vacancy-ordered double perovskite Cs2SnCl6; GGA-PBE (remark: without LO-TO splitting); top zone-centre optical mode 281 cm^-1; vs experiment: highest zone-centre phonon = 308 cm⁻¹ (vacancy-ordered double perovskite, powder, Raman spectroscopy)
ordered Ga0.5Al0.5Sb (Cm, no. 8); PET-OMAD-S (machine-learned potential) (remark: without LO-TO splitting); top zone-centre optical mode 239 cm^-1
InB4AlSb6 (Cm, no. 8); PET-OMAD-S (machine-learned potential) (remark: without LO-TO splitting); top zone-centre optical mode 563 cm^-1
ScSbSe2Te (R3m, no. 160); PBE+D3(BJ) (remark: without LO-TO splitting); top zone-centre optical mode 255 cm^-1
CuO (P4_2/mmc, no. 131), under uniaxial strain of +1% in the [110] direction; AM05 (remark: without LO-TO splitting); top zone-centre optical mode 547 cm^-1; vs experiment: unstrained CuO (monoclinic (tenorite), C2/c): highest zone-centre phonon = 625 cm⁻¹ (powder, 300 K, Raman spectroscopy)
ordered In0.5Ga0.5Se, sheet, uniaxial strain εyy = -1.6%, y in-plane and ⊥ shortest lattice vector; PET-OMat-S (machine-learned potential) (remark: without LO-TO splitting); top zone-centre optical mode 255 cm^-1
Pb5SSeTe3 (I4mm); DFT-LDA (remark: without LO-TO splitting); top zone-centre optical mode 194 cm^-1
GeSi5 (I-4m2, no. 119), -2.25% (001) biaxial strain; DFT-LDA (remark: without LO-TO splitting); top zone-centre optical mode 512 cm^-1
MoSiC2 (P3m1, no. 156); GGA-PBEsol (remark: without LO-TO splitting); top zone-centre optical mode 777 cm^-1
Cd5HgTe6 (P3m1); GGA-PBEsol (remark: without LO-TO splitting); top zone-centre optical mode 159 cm^-1
PbHg2ZnTe4 (Pmm2); SevenNet-0 (machine-learned potential) (remark: without LO-TO splitting); top zone-centre optical mode 156 cm^-1
ordered InP0.5As0.5 (P-4m2, no. 115), +0.8% (110) biaxial strain; DFT-LDA (remark: without LO-TO splitting); top zone-centre optical mode 304 cm^-1
S (P3121); GGA-PBE (remark: without LO-TO splitting); top zone-centre optical mode 486 cm^-1; vs experiment: S (Fddd): highest zone-centre phonon = 477 cm⁻¹ (the highest of the modes with A_g symmetry, below 20 K, by vibrational spectroscopy)
wurtzite InAs, +2.4% (11-20) biaxial strain; GGA-PBEsol (remark: without LO-TO splitting); top zone-centre optical mode 205 cm^-1; vs experiment: InAs (P63mc): highest zone-centre phonon = 217.2 cm⁻¹ (nanostructure, 78 K, Raman scattering)
Zn4S3Se (Pm); GGA-PBEsol (remark: without LO-TO splitting); top zone-centre optical mode 329 cm^-1
ZrTiPd2Sn2 (P-4m2, no. 115); GGA-PBEsol (remark: without LO-TO splitting); top zone-centre optical mode 227 cm^-1
Ti2Sn3O10 (P4_2/mnm, no. 136); GGA-PBE (remark: without LO-TO splitting); top zone-centre optical mode 729 cm^-1
TlLaTa2O7 (P4/mmm, no. 123); SevenNet-l3i5 (machine-learned potential) (remark: without LO-TO splitting); top zone-centre optical mode 869 cm^-1
BN (F-43m), +2.4% uniaxial strain along [110], other dimensions held; GGA-PBE (remark: without LO-TO splitting); top zone-centre optical mode 1028 cm^-1; vs experiment: unstrained BN (zinc blende (cubic), F-43m): highest zone-centre phonon = 1056 cm⁻¹ (Raman scattering)
CoAlNi (P3m1, no. 156); SevenNet-0 (machine-learned potential) (remark: without LO-TO splitting); top zone-centre optical mode 390 cm^-1
Ta5Nb2Ru7 (P4/mmm); MACE-MPA-0 (machine-learned potential) (remark: without LO-TO splitting); top zone-centre optical mode 174 cm^-1
Re (P63/mmc), +2% uniaxial strain along [0001]; EAM (force field) (remark: without LO-TO splitting); top zone-centre optical mode 237 cm^-1
B2 MgSc (Pm-3m, no. 221); MACE-MPA-0 (machine-learned potential) (remark: without LO-TO splitting); top zone-centre optical mode 253 cm^-1
ordered Sn0.375Si0.625 (P3m1, no. 156); GFN1-xTB (tight binding) (remark: without LO-TO splitting); top zone-centre optical mode 444 cm^-1
CdHgS2 (P3m1), +2% uniaxial strain along [0001]; Stillinger-Weber (force field) (remark: without LO-TO splitting); top zone-centre optical mode 367 cm^-1
VRuSi (P31m, no. 157); PET-OMat-S (machine-learned potential) (remark: doubtful; without LO-TO splitting); top zone-centre optical mode 473 cm^-1
ZrS2, sheet, uniaxial strain εyy = +1.2%, y in-plane and ⊥ shortest lattice vector; GFN1-xTB (tight binding) (remark: without LO-TO splitting); top zone-centre optical mode 280 cm^-1
full-Heusler VFe2Al; DFT-LDA (remark: without LO-TO splitting); top zone-centre optical mode 395 cm^-1
ordered Ga0.75Al0.25N (P3m1, no. 156); GGA-PBEsol (remark: without LO-TO splitting); top zone-centre optical mode 757 cm^-1
NbMoS4 (P-6m2, no. 187), +2% (0001) biaxial strain; PBE+D3(BJ) (remark: without LO-TO splitting); top zone-centre optical mode 432 cm^-1
InGa3N3As (P3m1, no. 156); PET-OMAD-S (machine-learned potential) (remark: without LO-TO splitting); top zone-centre optical mode 645 cm^-1
HfTiBr8 (P2); PET-MAD-S 1.6+D3(BJ) (machine-learned potential) (remark: without LO-TO splitting); top zone-centre optical mode 343 cm^-1